When zinc-blende cobalt(II) oxide [F-43m, #216] is calculated with hybrid DFT (HSE06), the calculated least direct gap is 2.52 eV.

We ran r²SCAN+U on AgNi2F6 [P21/c, #14] and found that its calculated least direct gap is 0.70 eV.

When stannite CFTS is calculated with DFT (r2SCAN), the calculated least direct gap is 0.66 eV. Measurements on it find a band gap of 1.39 eV (tetragonal stannite, powder, UV-Vis-NIR absorption).

When Ba2GaNbO6 [P-3m1] is calculated with r²SCANh, the calculated least direct gap is 4.42 eV, the density is 6.58 g/cm³ and the energy above competing phases is 15 meV/atom.

We ran DFT (r2SCAN) on quaternary Heusler VMnCoAl and found that its calculated least direct gap is 0.52 eV.

We ran DFT (r2SCAN) on LiCaLaP2 [Cmc21, #36] and found that its calculated least direct gap is 1.34 eV.

When barium dititanate [C2, #5] is calculated with hybrid DFT (HSE06), the calculated least direct gap is 4.21 eV.

We ran DFT-PBE on K4MnAsCl3 [P4/nmm, #129] and found that its calculated least direct gap is 0.54 eV.